PBEsol run on BaRhAl₄Si₂ in P4/mmm, No. 123 finished: cell volume per atom = 18.7 A^3/atom
r2SCAN run on In₂AlN₃ in I4̄m2, No. 119, +1.5% equibiaxial strain in (001) finished: cell length a = 3.421 Å, c-axis length = 14.18 Å, ρ = 5.974 g/cm^3, ⟨dNN⟩ = 2.047 Å, minimum first-shell distance around N = 1.944 Å, distance from N to its farthest first-shell neighbor = 2.160 Å
PET-MAD-S 1.6 (machine-learned potential) run on ordered Sc₀.₂₅In₀.₅Ga₀.₂₅N in C2/m, No. 12, +3% equibiaxial strain in (010) finished: ΔE vs. the undeformed cell = 24.34 meV/atom, mean in-plane normal stress in the tension-positive convention = 10.76 GPa
OFR2 run on BaLaScHfO₆ in R3, No. 146 (remark: doubtful: the cell and its end members may not have kept one structure) finished: energy relative to the composition-weighted average of BaLa₂HfO₆ and BaSc₂HfO₆ in their R3 forms = -12.21 meV/atom
SevenNet-0 (machine-learned potential) run on Ga5N2As3 in R3m (remark: without LO-TO splitting) finished: highest optical phonon frequency at Γ = 490 cm⁻¹
r2SCAN+D3(BJ) run on ordered Zr₀.₅Ti₀.₅Se₃ in Pm, No. 6 finished: enthalpy of formation = -1.10 eV atom⁻¹
mTASK run on B₅Bi₂As₂Sb in R3m, No. 160, -1% equibiaxial strain in (0001) finished: computed energy band gap = 0.64 eV
OFR2 run on infinite-layer CaFeO₂ in P4/mmm, No. 123 finished: density of states N(E) averaged over approximately EF ± 0.2 eV = 0.445 states/eV per atom, mean Fermi velocity ⟨vF⟩ = 3.715 10⁵ m/s, spin polarization around the Fermi energy = -60.69 %, maximum local spin moment = 2.764 μ_B
HSE06 run on V3RuN in Pm-3m finished: density of states N(E) averaged over approximately EF ± 0.2 eV = 0.603 states/eV per atom
r2SCAN+SOC run on ordered Cs₀.₅Rb₀.₅HTe in Pm, No. 6 finished: enthalpy of formation = -0.66 eV atom⁻¹
r2SCAN run on Ag₂GeSSe₂ in Imm2, No. 44 finished: density of states N(E) averaged over approximately EF ± 0.2 eV = 0.145 states/eV per atom
r2SCAN run on AcHgO₆I in P312, No. 149, +2% equibiaxial strain in (101̄0) (remark: without LO-TO splitting) finished: highest optical phonon frequency at Γ = 698 cm⁻¹
WC run on ordered In₀.₅Al₀.₅S₀.₅Te₀.₅ in Pm, No. 6, +0.5% equibiaxial strain in (001) finished: computed direct gap Eg,dir = 1.305 eV
r2SCAN run on Ir2Ni in P-3m1 finished: cell volume per atom = 13.2 A^3/atom
r2SCAN run on Hf₂TaAu in P4/mmm, No. 123 finished: cell volume per atom = 19.6 A^3/atom
HSE06+D3(BJ) run on TaMo3Se7Te in P3m1, at 3 GPa finished: cell volume per atom = 18.9 A^3/atom
PBEsol+D3(BJ) run on InGaSSe in P3m1 finished: cell volume per atom = 23.6 A^3/atom
optB88-vdW run on Pd₇Hg in Fm3̄m, No. 225 finished: cell volume per atom = 16.1 A^3/atom
WC run on BaMn2BiAs in I4mm (remark: not the ground state) finished: density of states N(E) averaged over approximately EF ± 0.2 eV = 0.652 states/eV per atom, spin polarization around the Fermi energy = -21.00 %, maximum local spin moment = 2.162 μ_B
PBEsol run on Na₂AcLuTe₄ in P2/m, No. 10 finished: transverse wave speed cT in a polycrystalline solid = 1.688 km/s, elastic-constant Debye temperature TD = 174.5 K
r2SCAN run on CaMgSF₂ in P4mm, No. 99 finished: lowest q = 0 optical phonon frequency ν_opt (minus sign if imaginary) = 137.1 cm⁻¹, 300 K lattice thermal conductivity (LTC) transverse to the c axis = 9.284 W/mK
rVV10 run on SnTiS₂Se₂ in P3m1, No. 156 finished: cell volume per atom = 23.5 A^3/atom
r2SCAN+rVV10 run on RuPdNi₂Ge₂ in P4mm, No. 99 finished: enthalpy of formation = -0.29 eV atom⁻¹
PBEsol run on SrV₂PdSe₈ in P3̄, No. 147 finished: cell volume per atom = 23.7 A^3/atom
PET-OMAD-S (machine-learned potential) run on BaLaIn₂ in P4/mmm, No. 123 finished: C11 = 31.71 GPa, C12 = 41.96 GPa, C13 = 28.05 GPa, C33 = 40.82 GPa, C44 = 23.42 GPa
r2SCAN run on CsRb2AuF4 in Imm2 (remark: without LO-TO splitting) finished: highest optical phonon frequency at Γ = 330 cm⁻¹
HSE06 run on Cd2ScGe in P4/mmm finished: enthalpy of formation = -0.34 eV atom⁻¹
WC run on ordered In₀.₂₅Ga₀.₅Al₀.₂₅As in I4̄2m, No. 121 finished: computed energy band gap = 0.43 eV
MS-B86bl run on rucklidgeite (PbBi2Te4) in R-3m finished: computed energy band gap = 0.62 eV [experimental value: band gap 0.23 eV (an indirect gap, at 17 K, by angle-resolved photoemission, on a single crystal)]
PBEsol run on LaCoSi₃ in Fmm2, No. 42 (remark: doubtful: it relaxed to a cell whose proportions differ from the given one's by over 8%) finished: computed energy band gap = 0.00 eV
PBEsol run on Rb₂HgSnTe₄ in I4̄2m, No. 121 finished: cell length a = 8.748 Å, c-axis length = 7.363 Å, ρ = 5.898 g/cm^3, ⟨dNN⟩ = 3.021 Å [experimental value: a = 8.766, c = 7.353 Å (100 K, diffraction)]
PBEsol run on ZrTiMoCu in F4̄3m, No. 216 finished: enthalpy of formation = -0.07 eV atom⁻¹